DFT results

We ran r²SCAN+rVV10 on β-hafnium molybdate and found that its bulk modulus is 111 GPa.
We ran r²SCAN+D4 on beta′-arsenic telluride in P21/m and found that its bulk modulus is 24 GPa. Measurements on As2Te3 (C2/m) find a bulk modulus of 24 GPa (powder, high-pressure X-ray diffraction).
When Ag6Ba5 in Cmmm is calculated with r²SCAN, the bulk modulus is 24 GPa.
When CaS2Se2Y2 in P2/m is calculated with r²SCAN+rVV10, the bulk modulus is 50 GPa.
When BiSeY2 in R-3m is calculated with r²SCAN+rVV10, the bulk modulus is 71 GPa.
We ran r²SCAN on Fe4Ni5Zn in P4/mmm and found that its bulk modulus is 188 GPa.
We ran r²SCAN+rVV10 on Rh2SbSn in Pmc21 and found that its bulk modulus is 152 GPa.
When Au2Sc7Te2 in Imm2 is calculated with r²SCAN, the bulk modulus is 79 GPa.
We ran r²SCAN on C5Ta2Zr4 in C2/m and found that its bulk modulus is 222 GPa.
When LiNiO4Sb in Imma is calculated with r²SCAN+U, the bulk modulus is 114 GPa.
We ran r²SCAN on InMoTi2 in P4/mmm and found that its bulk modulus is 137 GPa.
When AgIn2Mg in P4/mmm is calculated with r²SCAN, the bulk modulus is 58 GPa.